DFT results

## SrCaAu$_2$Zn (space group Imm2, No. 44)
HSE06 results
remark: without LO-TO splitting
highest Γ-point phonon frequency: 157 1/cm

## wurtzite boron phosphide (space group P6$_3$mc, No. 186), uniaxially strained by +2% along [11$\bar{2}$0]
r²SCAN results
remark: without LO-TO splitting
highest Γ-point phonon frequency: 809 1/cm
lab value: unstrained BP (zinc blende, F-43m): highest zone-centre phonon = 794 cm⁻¹ (300 K, Raman scattering)